DFT results

Compound	Space group	System	experimental value	Method	Remark	Result
AsSb3Se3Te3	Cm	at 6 GPa	-	PBE+D3(BJ)	-	lattice constant a 14.00 Å; lattice constant b 3.925 Å; lattice constant c 8.995 Å; density 7.127 g/cm³; mean distance to the nearest neighbour 2.698 Å; shortest distance from As to its first shell of neighbours 2.566 Å
Y<sub>2</sub>ScAlN<sub>4</sub>	No. 160	-	-	DFT (LDA)	doubtful: it includes the strain energy of another functional's geometry	energy of formation -1.87 eV per atom
SnZnS2	R3m	+1.2% biaxial strain in the (0001) plane	-	HSE06@PBE	-	computed band gap 1.43 eV
CoNi<sub>2</sub>Pd<sub>2</sub>	No. 160	-	-	PET-OMat-S (machine-learned potential)	-	lowest optical phonon at the zone centre (negative if imaginary) 63.17 cm⁻¹
tetragonal WSi<sub>2</sub>	No. 139	-	Debye temperature 715 K	DFT-PBEsol	-	transverse speed of sound in a polycrystal 4.488 km/s; elastic Debye temperature 618.8 K
Mn<sub>3</sub>Ir	No. 194	-1.5% uniaxial strain along [1-100]	unstrained Mn3Ir (L12 (AuCu3 type), Pm-3m): density 11070 kg/m³	DFT-PBE	-	lattice constant a 5.116 Å; lattice constant c 4.052 Å; density 12.78 g/cm³; mean distance to the nearest neighbour 2.449 Å; shortest distance from Mn to its first shell of neighbours 2.413 Å; longest distance from Mn to its first shell of neighbours 2.766 Å
anatase TiO<sub>2</sub>	No. 141	+1.2% biaxial strain in the (001) plane	unstrained TiO2 (anatase, I41/amd): band gap 3.23 eV	PBE0	-	computed band gap 4.22 eV
In<sub>2</sub>Ga<sub>5</sub>P<sub>7</sub>	No. 160	+1.5% uniaxial strain along [1-100]	-	GFN1-xTB (tight binding)	-	energy relative to the unstrained cell 1.488 meV/atom; uniaxial stress, positive in tension 1.394 GPa
AlB2-type ScB<sub>2</sub>	No. 191	at 6 GPa	ScB2 (P6/mmm) at ambient pressure: volume 10.08 Å³/atom (diffraction)	DFT-PBEsol	-	volume 9.6 Å³ per atom
LaGaO<sub>3</sub>	No. 221	at 6 GPa	-	DFT-PBEsol	without LO-TO splitting	top optical phonon 696 cm⁻¹
ZnHgSSe	P3m1	-	-	DFT (r2SCAN)	-	lattice constant a 4.087 Å; lattice constant c 6.739 Å; density 6.422 g/cm³; mean distance to the nearest neighbour 2.422 Å; shortest distance from Hg to its first shell of neighbours 2.559 Å; longest distance from Hg to its first shell of neighbours 2.643 Å
LuInTa2O8	P2	+3% biaxial strain in the (001) plane	-	rSCAN	-	mean electron mass 2.03 electron masses
Ta2WMoC4	Amm2	+3% biaxial strain in the (010) plane	-	DFT (r2SCAN)	-	lattice constant a 3.061 Å; lattice constant b 5.647 Å; lattice constant c 10.62 Å; density 12.47 g/cm³; mean distance to the nearest neighbour 2.226 Å; shortest distance from C to its first shell of neighbours 2.215 Å
Hf2NbN3	Immm	-	-	MACE-MPA-0 (machine-learned potential)	-	volume 11.5 Å³ per atom
TiPtNi<sub>2</sub>Si<sub>4</sub>	No. 6	-	-	DFT (r2SCAN)	-	density 6.985 g/cm³; mean distance to the nearest neighbour 2.334 Å; lattice constant a 5.094 Å; lattice constant b 3.545 Å; lattice constant c 6.386 Å; β of the conventional cell 103.0 °
SrLuAl<sub>4</sub>Ge<sub>4</sub>	No. 10	+2.4% biaxial strain in the (001) plane, other dimensions held	-	DFT-PBE	-	computed band gap 0.00 eV
GaAlAs2	P3m1	-	-	revPBE	-	elastic Debye temperature 343.3 K
LaScAl<sub>2</sub>O<sub>6</sub>	No. 123	-	-	r2SCAN+D3(BJ)-ATM	-	lowest optical phonon at the zone centre (negative if imaginary) -247.0 cm⁻¹
ordered SrI<sub>0.25</sub>Br<sub>1.75</sub>	No. 8	-	-	AM05	-	energy of formation -2.23 eV per atom
MoS<sub>2</sub>	-	sheet	-	DFT-PBEsol	-	mean in-plane Young's modulus of the sheet 133.2 N/m
TiPtTe<sub>4</sub>	No. 10	-	-	PBE+D3(BJ)	-	mean distance from the Te site to its 3 nearest neighbours 2.738 Å
BiSbTe<sub>2</sub>Se	-	sheet	-	DFT-PBE	doubtful	ionization potential 5.69 eV
breithauptite (NiSb)	No. 194	-	volume 17.28 Å³/atom (diffraction)	DFT-PBEsol	-	volume 16.8 Å³ per atom
Sc2Ge2S5	-	sheet	-	WC	-	ionization potential 6.08 eV
Mg<sub>3</sub>SiTe	No. 47	-	-	MACE-MPA-0 (machine-learned potential)	-	lowest optical phonon at the zone centre (negative if imaginary) -149.2 cm⁻¹
beta-MgCl<sub>2</sub>	No. 164	-	-	PBE+D3(BJ)	-	shear modulus (Hill average) 12.86 GPa; Young's modulus (Hill average) 32.20 GPa; energy relative to the R-3m structure -0.07 meV/atom; Poisson's ratio (Hill average) 0.252
YSc2In2N5	R3m	+1.5% biaxial strain in the (0001) plane	-	DFT-PBE	-	lattice constant a 3.379 Å; lattice constant c 39.59 Å; density 6.091 g/cm³; mean distance to the nearest neighbour 2.332 Å; shortest distance from Sc to its first shell of neighbours 2.288 Å; longest distance from Sc to its first shell of neighbours 2.348 Å
CoZn<sub>2</sub>Sb<sub>2</sub>O<sub>8</sub>	No. 15	-	-	PBE+U	-	lattice constant a 19.13 Å; lattice constant b 5.935 Å; lattice constant c 5.360 Å; β of the conventional cell 90.00 °
LiScS<sub>2</sub>	No. 166	-	-	PET-OMat-S (machine-learned potential)	-	elastic constant C44 24.31 GPa; Poisson's ratio (Hill average) 0.238; longitudinal speed of sound in a polycrystal 6.125 km/s; transverse speed of sound in a polycrystal 3.593 km/s; elastic Debye temperature 452.5 K
Co<sub>2</sub>CO	No. 187	-	-	SevenNet-0 (machine-learned potential)	without LO-TO splitting	top optical phonon 439 cm⁻¹
CdSn<sub>3</sub>O<sub>4</sub>	No. 25	at 1.5 GPa	-	PBE+D3(BJ)	-	volume 16.5 Å³ per atom
ordered W<sub>0.4</sub>Mo<sub>0.6</sub>	No. 12	+2% uniaxial strain along [001]	-	PET-OMAD-S (machine-learned potential)	-	volume 15.6 Å³ per atom